Calculated properties

Formula	Symmetry	System	observed	Theory	Remark	Result
hexagonal Ni3C	P6_322	-	-	HSE06	-	volume 10 Å³ per atom
monoclinic HgZn2CdSe3Te	Cc	-	-	PET-OMat-S (machine-learned potential)	-	shear modulus (Hill average) 18.72 GPa; Young's modulus (Hill average) 49.30 GPa; highest zone-centre vibration of the computed cell 189.2 cm⁻¹; energy relative to the Cm order with 67% unlike pairs 7.586 meV/atom; Poisson's ratio (Hill average) 0.317; longitudinal speed of sound in a polycrystal 3.437 km/s
cubic GaCo2Fe	Fm-3m	(001) in-plane biaxial strain of -0.8%	-	PET-OMat-S (machine-learned potential)	-	energy relative to the unstrained cell 0.949 meV/atom; mean in-plane stress, positive in tension -1.607 GPa
hexagonal ZnY3Mg3Si2	P-62m	-	-	r²SCAN	-	volume 22 Å³ per atom
hexagonal Au2U	P6/mmm	-	volume 20.31 Å³/atom (diffraction)	LDA	not the ground state	volume 19 Å³ per atom
trigonal Zn5MgSe2Te4	P3m1	+2.4% biaxial (0001) strain at constant perpendicular cell length	-	PBEsol	-	mean electron effective mass 0.10 electron masses
orthorhombic Ni8ZrHfAs4	Cmmm	(100) in-plane biaxial strain of +2%	-	r²SCAN	-	longest distance from Ni to its first shell of neighbours 2.633 Å; strain normal to the (100) plane -1.821 %
monoclinic SnZnMn6	Pm	pressurized to 8 GPa	-	EV93	-	net magnetic moment 0.1 μB per atom
monoclinic Sn3Ge2	Cm	-	-	PBEsol	-	density of states within about 0.2 eV of the Fermi level 0.436 states/eV per atom
tetragonal Pt2Mo3W3	P-4m2	-	-	r²SCAN	-	lattice constant a 3.969 Å; lattice constant c 7.891 Å; density 16.42 g/cm³; mean distance to the nearest neighbour 2.797 Å; shortest distance from Mo to its first shell of neighbours 2.796 Å; longest distance from Mo to its first shell of neighbours 2.806 Å
cubic Ca3GeO5	P-43m	(001) in-plane biaxial strain of -1.5%	-	vdW-DF2	doubtful	hole mass (harmonic mean over directions) 2.090 m_e
monoclinic C7H3F2N	P2_1/m	pressurized to 4 GPa	-	G0W0+BSE	-	binding energy of the lowest direct exciton 1.156 eV; energy of the lowest bright exciton 4.127 eV; refractive index at 589 nm with excitons 1.829
monoclinic NbTaLa2O8	C2	-	-	PBEsol	-	elastic Debye temperature 411.2 K
BeCd4Te5	I-4	-	-	PBEsol	-	elastic constant C13 37.41 GPa; elastic constant C33 60.50 GPa; elastic constant C44 23.71 GPa; Poisson's ratio (Hill average) 0.327; longitudinal speed of sound in a polycrystal 3.413 km/s; transverse speed of sound in a polycrystal 1.730 km/s
cubic Co4RuZr	F-43m	-	-	SevenNet-0 (machine-learned potential)	-	longitudinal speed of sound in a polycrystal 5.230 km/s; transverse speed of sound in a polycrystal 2.397 km/s; elastic Debye temperature 344.0 K
SiS2	P42/nmc	-	-	B3PW91	-	theoretical band gap 3.0 eV
tetragonal perovskite RuSrO3	I4/mcm	(100) in-plane biaxial strain of -1.2%	unstrained RuSrO3 (perovskite, Pnma): ordered moment 1.4 μB (for Ru, neutron diffraction)	vdW-DF-C09	-	density of states within about 0.2 eV of the Fermi level 0.626 states/eV per atom; spin polarisation near the Fermi level -14.44 %; largest spin moment on one atom 0.935 μB
B2 AlIr	Pm-3m	(111) in-plane biaxial strain of +1.5%	-	PET-OMat-S (machine-learned potential)	-	volume 14 Å³ per atom
rhombohedral Ti2HgC	R-3m	-	-	MS0	-	density of states within about 0.2 eV of the Fermi level 0.459 states/eV per atom; mean Fermi velocity 3.909 10⁵ m/s
tetragonal Al2IrCoBe8	P-4m2	uniaxial strain ε = +1% along [100]	-	HSE06	doubtful: the k-points may have missed a band edge, or a crossing of bands	theoretical band gap 0.7 eV
rhombohedral W2TaC2	R-3m	-	-	MACE-MPA-0 (machine-learned potential)	without LO-TO splitting	highest zone-center phonon frequency 553 cm⁻¹
InAl2C	P63/mmc	at 4 GPa	-	r²SCAN	-	lattice constant a 3.094 Å; lattice constant c 13.75 Å; density 5.270 g/cm³; mean distance to the nearest neighbour 2.294 Å; shortest distance from Al to its first shell of neighbours 2.058 Å; longest distance from Al to its first shell of neighbours 2.058 Å
tetragonal Al2Cu4Co	I4mm	-	-	EAM (force field)	-	elastic constant C44 57.24 GPa; Poisson's ratio (Hill average) 0.349; longitudinal speed of sound in a polycrystal 4.502 km/s; transverse speed of sound in a polycrystal 2.168 km/s; elastic Debye temperature 306.7 K
Pb9Sb8S21	C2/c	-	volume 25.10 Å³/atom (diffraction)	PBEsol	-	volume 25 Å³ per atom